Simulation summary

crystal	symmetry	case	measured	method	result
Mg₁₈Zn₈MnO₂₇	#166	-	-	r2SCAN meta-GGA	heat of formation -2.50 eV atom⁻¹
tricalcium uranate	#14	-	-	r2SCAN meta-GGA	density 5.34 g/cm³; E_hull (compound itself excluded from the hull) 25 meV/atom; crystal binding energy relative to isolated atoms 6.27 eV atom⁻¹
Cs₂MgBr₄	#139	-	-	r2SCAN+rVV10	average volume per atom 35.9 Å³ per atom
SO2F2	P41212	-	-	r2SCAN+rVV10	bulk modulus B0 11 GPa
Ag2MgSnS4	I-42m	no spin	-	r2SCAN meta-GGA	density 4.23 g/cm³; crystal binding energy relative to isolated atoms 3.47 eV atom⁻¹
CaRuO₄	#60	(101)-oriented surface	-	r2SCAN meta-GGA	specific surface energy 0.53 J/m2
Sc₃GaO	#221	(100)-oriented surface	-	r2SCAN meta-GGA	specific surface energy 1.23 J/m2
ErV₃O₉	#15	-	-	r2SCAN+U	average volume per atom 18.0 Å³ per atom
SrY₂Se₃	#164	(101̄1)-oriented surface	-	r2SCAN meta-GGA	WF 2.98 eV
Bi₂ZnO₄	#130	-	-	r2SCAN meta-GGA	shear modulus of elasticity 18 GPa; elastic modulus (E) 49 GPa
FeTaTe₃	#11	-	FeTaTe3 (P21): volume 25.28 Å³/atom (diffraction)	r2SCAN+rVV10	average volume per atom 26.8 Å³ per atom
GdThTe6	Pm	-	-	HSE06 hybrid DFT	calculated band-gap energy 0.00 eV
TmAgPb	#189	(101̄1)-oriented surface	-	r2SCAN meta-GGA	specific surface energy 1.00 J/m2
Tl₂SnO₃	#62	-	-	DD-RSH-CAM	bandgap calculated with the DD-RSH-CAM functional 2.07 eV
strontium dialuminate	#15	-	SrAl4O7 (β, orthorhombic, Cmme): density 4.84 g/cm³ (single crystal, X-ray density, phase prepared at high pressure)	r2SCAN meta-GGA	density 3.25 g/cm³; E_hull (compound itself excluded from the hull) 13 meV/atom; crystal binding energy relative to isolated atoms 6.32 eV atom⁻¹
Ho₆RhSb₂	#189	-	-	r2SCAN+rVV10	bulk modulus B0 73 GPa